orthorhombic ordered Ba0.5Sr0.5Al2O2Se2 in C222 by r2SCAN -> enthalpy of formation -2.18 eV per atom
ordered W0.5Mo0.5S1.5Se0.5, sheet, -1% in-plane uniaxial strain perpendicular to the shortest lattice vector by WC -> calculated minimum vertical band gap 1.705 eV
orthorhombic MoPd in Pmma by OFR2 -> density of states within about 0.2 eV of the Fermi energy 0.794 states/eV per atom, average v_F 3.701 10⁵ m/s
rhombohedral CsICl6 in R-3 by mBJ -> calculated E_g 2.99 eV
tetragonal Fe5CoNi2 in I4/mmm, (001) plane strained biaxially by +1% by PBEsol+DMFT -> long-time d-shell moment in the paramagnet (maximum over sites) 1.756 Bohr magnetons, largest unscreened (instantaneous) d-shell local moment 2.357 Bohr magnetons, quasiparticle mass renormalization 3.600
Cd6S2SeTe3 in P3m1, -1% uniaxial strain along [0001] by PBEsol -> atomic volume 29.8 Å³ per atom
Co2Si in P63/mmc by AM05 -> atomic volume 10.3 Å³ per atom [experiment: Co2Si (Pnma): volume 10.89 Å³/atom (diffraction)]
rock-salt KF by LDA (VWN) (remark: doubtful) -> m_h* (harmonic average over directions) 2.537 m₀
orthorhombic Pd3S in Cmcm by MACE-MPA-0 (machine-learned potential) -> atomic volume 16.0 Å³ per atom
hexagonal HfS in P63/mmc by PBEsol -> atomic volume 16.5 Å³ per atom
CaTiIrAl in P4/nmm, -0.5% biaxial strain in the (110) plane by PBEsol -> atomic volume 16.9 Å³ per atom
pyrite-type RuS2 in Pa-3 by r2SCAN+D3(BJ) -> Poisson's ratio (Voigt–Reuss–Hill average) 0.212, polycrystalline longitudinal sound velocity 7.714 km/s, transverse wave speed c_T in a polycrystalline solid 4.666 km/s, Debye temperature Θ_D from the average sound velocity 627.1 K
rhombohedral TiSe2 in R-3m, P = 4 GPa by PBEsol+DMFT -> long-time d-shell moment in the paramagnet (maximum over sites) 0.032 Bohr magnetons, largest unscreened (instantaneous) d-shell local moment 1.485 Bohr magnetons, quasiparticle mass renormalization 1.080
tetragonal Ti3Mo5 in P4/mmm by EAM (force field) -> G_VRH 93.46 GPa, modulus of elasticity (Hill average) 241.7 GPa, structural energy difference relative to the Cmmm form -2.14 meV per atom, Poisson's ratio (Voigt–Reuss–Hill average) 0.293, polycrystalline longitudinal sound velocity 6.315 km/s, transverse wave speed c_T in a polycrystalline solid 3.416 km/s
Tl3AsSe3 in R3m by PET-OMAD-S (machine-learned potential) -> atomic volume 27.8 Å³ per atom [experiment: volume 28.50 Å³/atom (diffraction)]
hexagonal V4ZnAlC2 in P-6m2, +1% [1-100] uniaxial strain by HSE06 -> calculated E_g 0.00 eV